[LDA] α-cesium chloride (remark: without LO-TO splitting): highest phonon wavenumber at q = 0 (without LO–TO splitting) = 112 1/cm; vs measured: CsCl (Pm-3m): highest zone-centre phonon = 101 cm⁻¹ (film, far-infrared transmission)
[PET-OMAD-S (machine-learned potential)] In3As2Sb in I-4m2 (remark: without LO-TO splitting): highest phonon wavenumber at q = 0 (without LO–TO splitting) = 202 1/cm
[PBEsol] cubic cesium hexafluoronickelate(IV) in Fm3̄m (remark: without LO-TO splitting): highest phonon wavenumber at q = 0 (without LO–TO splitting) = 627 1/cm
[PBEsol] cubic ordered In₀.₂₅Al₀.₇₅P in P4̄3m (remark: without LO-TO splitting): highest phonon wavenumber at q = 0 (without LO–TO splitting) = 423 1/cm
[PBEsol] tetragonal germania in I4₁/amd (remark: without LO-TO splitting): highest phonon wavenumber at q = 0 (without LO–TO splitting) = 797 1/cm; vs measured: GeO2 (rutile-type, P42/mnm): highest zone-centre phonon = 873 cm⁻¹ (300 K, micro-Raman spectroscopy)
[EAM (force field)] L10 CuNi in P4/mmm (remark: without LO-TO splitting): highest phonon wavenumber at q = 0 (without LO–TO splitting) = 302 1/cm
[PET-MAD-S 1.6 (machine-learned potential)] hexagonal Nb₂VHfN₄ in P6̄m2 (remark: without LO-TO splitting): highest phonon wavenumber at q = 0 (without LO–TO splitting) = 679 1/cm
[PBEsol] rock-salt lead selenide (remark: without LO-TO splitting): highest phonon wavenumber at q = 0 (without LO–TO splitting) = 52 1/cm; vs measured: zone-centre TO phonon = 44 cm⁻¹ (300 K)
[PBEsol] 2H-silicon carbide in P6₃mc, -2.25% (101̄0) biaxial strain, out-of-plane dimension fixed (remark: without LO-TO splitting): highest phonon wavenumber at q = 0 (without LO–TO splitting) = 878 1/cm; vs measured: unstrained SiC (3C (zinc blende), F-43m): highest zone-centre phonon = 797.5 cm⁻¹ (292 K, FTIR reflectance)
[PBEsol] perovskite KTO, under 20 GPa (remark: without LO-TO splitting): highest phonon wavenumber at q = 0 (without LO–TO splitting) = 662 1/cm; vs measured: KTaO3 (Pm-3m) at ambient pressure: highest zone-centre phonon = 543 cm⁻¹ (powder, 300 K, infrared reflectivity)
[r2SCAN] hexagonal Nb₂WCN₂ in P6̄m2 (remark: without LO-TO splitting): highest phonon wavenumber at q = 0 (without LO–TO splitting) = 682 1/cm
[WC] rock-salt tin arsenide in Fm3̄m, under 3 GPa (remark: without LO-TO splitting): highest phonon wavenumber at q = 0 (without LO–TO splitting) = 112 1/cm